compound; symmetry; system; measured; method; computed bandgap [eV]
ZnCoRuTa; #216; (1 1 0)-oriented surface, film thickness 12.7 Å; -; DFT-HSE06; 0.0
CdPbSe2; #186; (10-10)-oriented surface, film thickness 7.3 Å; -; rev-vdW-DF2; 1.4
AuUCsSe3; #63; (1 1 0)-oriented surface, film thickness 8.0 Å; -; DFT-PBEsol; 0.0
GaRu4Zr3; #12; -; -; DFT-HSE06; 0.0
Au6RuHf2; #12; -; -; r²SCAN+SOC; 0.0
La4Ag2O; I4/mmm; (001) surface, 15.1 Å film; -; HSEsol; 0.0
WSiC2; #160; (11-20)-oriented surface, film thickness 4.6 Å; -; DFT-r2SCAN; 0.0
Al2BAs3; #44; (0 1 0)-oriented surface, film thickness 22.8 Å; -; HSE12; 1.5
CsCl-type AlY; -; (1 1 0)-oriented surface, film thickness 5.0 Å; -; r²SCAN+rVV10; 0.0
MgCu2GeSe4; I-42m; -; -; DFT-HSE06; 1.3
Ni5Ta; #12; (1 0 0)-oriented surface, film thickness 3.8 Å; -; DFT-r2SCAN; 0.0
AuPdSrSi2; #119; (1 0 0)-oriented surface, film thickness 8.7 Å; -; HISS; 0.0
Li3AlGa2O6; Cm; -; -; GW (G0W0 from HSE06); 4.1
GaAu2CaGe; #129; (1 0 0)-oriented surface, film thickness 8.6 Å; -; WC; 0.0
Zn4AgNi; -; (100)-oriented slab, ~13 Å thick ({001} of the parent tetragonal lattice), outermost Zn replaced by Cd; -; DFT-PBEsol; 0.0
LuCsTe2; #166; (11-20)-oriented surface, film thickness 6.6 Å; -; DFT-PBEsol; 1.0
BiAuO2; #11; -; -; DFT-HSE06; 2.0
Co2Ti3Si3; #63; -; -; DFT (LDA); 0.0
PuSb2 (plutonium diantimonide); #64; (1 1 0)-oriented surface, film thickness 6.5 Å; -; DFT-PBEsol; 0.0
AlCo2Ge2; #164; (0001)-oriented surface, film thickness 14.1 Å; -; DFT-PBEsol; 0.0
TaMn; Pm-3m; (110) surface, 10.7 Å film; -; DFT-HSE06; 0.0
Ta3Mo3C4; P4mm; -; -; DFT-HSE06; 0.0
RuSrSi2; -; (010)-oriented slab, thickness ≈ 8 Å, indices referred to the ordered cell, Os substituted for the outermost Ru; -; DFT-r2SCAN; 0.0
A15 V3Ge; Pm-3n; -; band gap = 0 eV (a metal, no gap); DFT-PBEsol; 0.0